First-principles data

Experimentally, AgInO2 (delafossite, R-3m) has an electron mobility of 1.4 cm²/(V s) (film, 3.3e+20 carriers per cm³, 298 K, Hall mobility, n-type, Sn doped). When delafossite silver indium oxide (biaxially strained by +1% in the (0001) plane) is calculated with PBEsol on HSE06 bands+SOC, the electron mobility at 300 K (mean over directions) is 329.3 cm²/(V s), the electron mobility at 300 K (in the strained plane, on average) is 298.0 cm²/(V s), the electron mobility at 300 K (normal to the strained plane) is 391.9 cm²/(V s), the hole mobility at 300 K (mean over directions) is 14.02 cm²/(V s), the hole mobility at 300 K (in the strained plane, on average) is 15.61 cm²/(V s) and the hole mobility at 300 K (normal to the strained plane) is 10.84 cm²/(V s).
When AlP (F-43m) is measured, the electron mobility is 80 cm²/(V s) (zincblende, 300 K, high-purity). We ran PBEsol on HSE06 bands+SOC on zinc-blende AlP (space group F-43m) and found that its electron mobility at 300 K (mean over directions) is 517.2 cm²/(V s) and its hole mobility at 300 K (mean over directions) is 96.16 cm²/(V s).
When BeHgS2 (space group R3m) (uniaxial strain ε = +3.6% along [0001]) is calculated with PBEsol on HSE06 bands+SOC, the electron mobility at 300 K (mean over directions) is 310.9 cm²/(V s), the electron mobility at 300 K (along the stress) is 449.8 cm²/(V s), the electron mobility at 300 K (across the stress, on average) is 241.4 cm²/(V s), the hole mobility at 300 K (mean over directions) is 21.59 cm²/(V s), the hole mobility at 300 K (along the stress) is 15.27 cm²/(V s) and the hole mobility at 300 K (across the stress, on average) is 24.76 cm²/(V s).
We ran PBEsol on HSE06 bands+SOC on GaAlO3 (space group R3m) (-1% biaxial strain in the (0001) plane) and found that its electron mobility at 300 K (mean over directions) is 95.70 cm²/(V s), its electron mobility at 300 K (in the strained plane, on average) is 107.3 cm²/(V s) and its electron mobility at 300 K (normal to the strained plane) is 72.54 cm²/(V s).
In experiments on unstrained AlSb (F-43m), the electron mobility is 200 cm²/(V s) (295 K, Hall mobility). In experiments on unstrained AlSb (cubic, F-43m), the hole mobility is 400 cm²/(V s). When aluminum antimonide (uniaxial strain ε = +1.5% along [110]) is calculated with PBEsol on HSE06 bands+SOC, the electron mobility at 300 K (mean over directions) is 325.9 cm²/(V s), the electron mobility at 300 K (along the stress) is 628.8 cm²/(V s), the electron mobility at 300 K (across the stress, on average) is 174.4 cm²/(V s), the hole mobility at 300 K (mean over directions) is 771.3 cm²/(V s), the hole mobility at 300 K (along the stress) is 388.7 cm²/(V s) and the hole mobility at 300 K (across the stress, on average) is 962.6 cm²/(V s).
When ZnSe (F-43m) is measured, the hole mobility is 28 cm²/(V s) (300 K, undoped). When unstrained ZnSe (zincblende, F-43m) is measured, the electron mobility is 530 cm²/(V s) (298 K). When zinc selenide (uniaxial strain ε = -0.8% along [001]) is calculated with PBEsol on HSE06 bands+SOC, the electron mobility at 300 K (mean over directions) is 796.9 cm²/(V s), the electron mobility at 300 K (along the stress) is 793.2 cm²/(V s), the electron mobility at 300 K (across the stress, on average) is 798.8 cm²/(V s), the hole mobility at 300 K (mean over directions) is 79.40 cm²/(V s), the hole mobility at 300 K (along the stress) is 86.54 cm²/(V s) and the hole mobility at 300 K (across the stress, on average) is 75.82 cm²/(V s).
When AlBP2 (space group P3m1) (biaxially strained by -0.5% in the (11-20) plane) is calculated with PBEsol on HSE06 bands+SOC, the electron mobility at 300 K (mean over directions) is 706.3 cm²/(V s), the electron mobility at 300 K (in the strained plane, on average) is 639.4 cm²/(V s), the electron mobility at 300 K (normal to the strained plane) is 840.1 cm²/(V s), the hole mobility at 300 K (mean over directions) is 344.4 cm²/(V s), the hole mobility at 300 K (in the strained plane, on average) is 388.5 cm²/(V s) and the hole mobility at 300 K (normal to the strained plane) is 256.0 cm²/(V s).
When antifluorite sodium selenide (biaxially strained by +2% in the (110) plane) is calculated with PBEsol on HSE06 bands+SOC, the electron mobility at 300 K (mean over directions) is 93.48 cm²/(V s), the electron mobility at 300 K (in the strained plane, on average) is 93.11 cm²/(V s) and the electron mobility at 300 K (normal to the strained plane) is 94.22 cm²/(V s).
We ran PBEsol on HSE06 bands+SOC on InAl2BN4 (space group P-42m) (uniaxial strain ε = -2% along [001]) and found that its electron mobility at 300 K (mean over directions) is 689.1 cm²/(V s), its electron mobility at 300 K (along the stress) is 472.3 cm²/(V s), its electron mobility at 300 K (across the stress, on average) is 797.5 cm²/(V s), its hole mobility at 300 K (mean over directions) is 208.5 cm²/(V s), its hole mobility at 300 K (along the stress) is 360.7 cm²/(V s) and its hole mobility at 300 K (across the stress, on average) is 132.4 cm²/(V s).
When lithium borocarbide (space group P6_3/mmc) (uniaxial strain ε = -0.5% along [1-100]) is calculated with PBEsol on HSE06 bands+SOC, the electron mobility at 300 K (mean over directions) is 445.4 cm²/(V s), the electron mobility at 300 K (along the stress) is 367.4 cm²/(V s), the electron mobility at 300 K (across the stress, on average) is 484.4 cm²/(V s), the hole mobility at 300 K (mean over directions) is 114.5 cm²/(V s), the hole mobility at 300 K (along the stress) is 126.3 cm²/(V s) and the hole mobility at 300 K (across the stress, on average) is 108.7 cm²/(V s).
Measurements on AlN (P63mc) at ambient pressure find an electron mobility of 426 cm²/(V s) and a hole mobility of 14 cm²/(V s) (298 K). Measurements on AlN (wurtzite, P63mc) at ambient pressure find a hole mobility of 14 cm²/(V s) (highest value). We ran PBEsol on HSE06 bands+SOC on aluminum nitride (under 2 GPa) and found that its electron mobility at 300 K (mean over directions) is 739.2 cm²/(V s), its electron mobility at 300 K (in the basal plane) is 859.7 cm²/(V s), its electron mobility at 300 K (along c) is 498.4 cm²/(V s), its hole mobility at 300 K (mean over directions) is 67.93 cm²/(V s), its hole mobility at 300 K (in the basal plane) is 27.14 cm²/(V s) and its hole mobility at 300 K (along c) is 149.5 cm²/(V s).
Measurements on GaAs (F-43m) at ambient pressure find an electron mobility of 9000 cm²/(V s) (295 K, Hall mobility) and a hole mobility of 400 cm²/(V s) (bulk). When zinc-blende GaAs (space group F-43m) (at 8 GPa) is calculated with PBEsol on HSE06 bands+SOC, the electron mobility at 300 K (mean over directions) is 303.1 cm²/(V s) and the hole mobility at 300 K (mean over directions) is 553.2 cm²/(V s).
We ran PBEsol on HSE06 bands+SOC on YAlN2 (space group P3m1) (biaxially strained by +3% in the (0001) plane) and found that its electron mobility at 300 K (mean over directions) is 306.4 cm²/(V s), its electron mobility at 300 K (in the strained plane, on average) is 351.4 cm²/(V s) and its electron mobility at 300 K (normal to the strained plane) is 216.7 cm²/(V s).
We ran PBEsol on HSE06 bands+SOC on sodium indate (space group R-3m) and found that its electron mobility at 300 K (mean over directions) is 186.3 cm²/(V s), its electron mobility at 300 K (in the basal plane) is 205.5 cm²/(V s), its electron mobility at 300 K (along c) is 147.9 cm²/(V s), its electron mobility at 300 K (in the strained plane, on average) is 205.5 cm²/(V s) and its electron mobility at 300 K (normal to the strained plane) is 147.9 cm²/(V s).
In the lab, SiO2 (amorphous) shows an electron mobility of 20 cm²/(V s) (300 K, lattice mobility). In the lab, SiO2 (phase not stated) shows an electron mobility of 20 cm²/(V s) (300 K). We ran PBEsol on HSE06 bands+SOC on stishovite (silica) and found that its electron mobility at 300 K (mean over directions) is 368.7 cm²/(V s), its electron mobility at 300 K (in the basal plane) is 336.1 cm²/(V s) and its electron mobility at 300 K (along c) is 433.8 cm²/(V s).
When GeSiC2 (space group P-4m2) (uniaxial strain ε = +1% along [001]) is calculated with PBEsol on HSE06 bands+SOC (remark: doubtful), the electron mobility at 300 K (mean over directions) is 1281 cm²/(V s), the electron mobility at 300 K (along the stress) is 1907 cm²/(V s), the electron mobility at 300 K (across the stress, on average) is 968.0 cm²/(V s), the hole mobility at 300 K (mean over directions) is 382.1 cm²/(V s), the hole mobility at 300 K (along the stress) is 376.2 cm²/(V s) and the hole mobility at 300 K (across the stress, on average) is 385.0 cm²/(V s).
When magnesium germanium nitride (space group R-3m) is calculated with PBEsol on HSE06 bands+SOC, the electron mobility at 300 K (mean over directions) is 396.0 cm²/(V s), the electron mobility at 300 K (in the basal plane) is 442.7 cm²/(V s), the electron mobility at 300 K (along c) is 302.7 cm²/(V s), the electron mobility at 300 K (along the stress) is 302.7 cm²/(V s), the electron mobility at 300 K (across the stress, on average) is 442.7 cm²/(V s) and the hole mobility at 300 K (mean over directions) is 71.59 cm²/(V s).
We ran PBEsol on HSE06 bands+SOC on GaBPSb (space group P3m1) (biaxially strained by +4.5% in the (0001) plane) (remark: doubtful: the k-mesh, or the interpolation on it, may be too coarse) and found that its electron mobility at 300 K (mean over directions) is 671.9 cm²/(V s), its electron mobility at 300 K (in the strained plane, on average) is 946.1 cm²/(V s), its electron mobility at 300 K (normal to the strained plane) is 123.6 cm²/(V s), its hole mobility at 300 K (mean over directions) is 974.2 cm²/(V s), its hole mobility at 300 K (in the strained plane, on average) is 1188 cm²/(V s) and its hole mobility at 300 K (normal to the strained plane) is 545.7 cm²/(V s).
When NaInSe2 (space group R-3m) (-1.2% biaxial strain in the (0001) plane) is calculated with PBEsol on HSE06 bands+SOC, the electron mobility at 300 K (mean over directions) is 85.67 cm²/(V s), the electron mobility at 300 K (in the strained plane, on average) is 93.41 cm²/(V s), the electron mobility at 300 K (normal to the strained plane) is 70.21 cm²/(V s), the hole mobility at 300 K (mean over directions) is 13.05 cm²/(V s), the hole mobility at 300 K (in the strained plane, on average) is 18.19 cm²/(V s) and the hole mobility at 300 K (normal to the strained plane) is 2.793 cm²/(V s).
We ran PBEsol on HSE06 bands+SOC on antifluorite sodium telluride (uniaxial strain ε = -0.8% along [110]) and found that its electron mobility at 300 K (mean over directions) is 130.4 cm²/(V s), its electron mobility at 300 K (along the stress) is 130.5 cm²/(V s) and its electron mobility at 300 K (across the stress, on average) is 130.3 cm²/(V s).
We ran PBEsol on HSE06 bands+SOC on rock-salt MgSe (space group Fm-3m) and found that its electron mobility at 300 K (mean over directions) is 147.0 cm²/(V s) and its hole mobility at 300 K (mean over directions) is 23.61 cm²/(V s).
We ran PBEsol on HSE06 bands+SOC on B3 beryllium selenide (under 20 GPa) and found that its electron mobility at 300 K (mean over directions) is 1443 cm²/(V s) and its hole mobility at 300 K (mean over directions) is 655.4 cm²/(V s).
We ran PBEsol on HSE06 bands+SOC on GaBNP (space group P3m1) (biaxially strained by -1.5% in the (0001) plane) and found that its electron mobility at 300 K (mean over directions) is 1074 cm²/(V s), its electron mobility at 300 K (in the strained plane, on average) is 897.3 cm²/(V s), its electron mobility at 300 K (normal to the strained plane) is 1428 cm²/(V s), its hole mobility at 300 K (mean over directions) is 225.7 cm²/(V s), its hole mobility at 300 K (in the strained plane, on average) is 297.9 cm²/(V s) and its hole mobility at 300 K (normal to the strained plane) is 81.25 cm²/(V s).
We ran PBEsol on HSE06 bands+SOC on MgZnSe2 (space group R-3m) (-2.4% uniaxial strain along [0001]) and found that its electron mobility at 300 K (mean over directions) is 173.5 cm²/(V s), its electron mobility at 300 K (along the stress) is 169.4 cm²/(V s), its electron mobility at 300 K (across the stress, on average) is 175.5 cm²/(V s), its hole mobility at 300 K (mean over directions) is 16.69 cm²/(V s), its hole mobility at 300 K (along the stress) is 34.13 cm²/(V s) and its hole mobility at 300 K (across the stress, on average) is 7.965 cm²/(V s).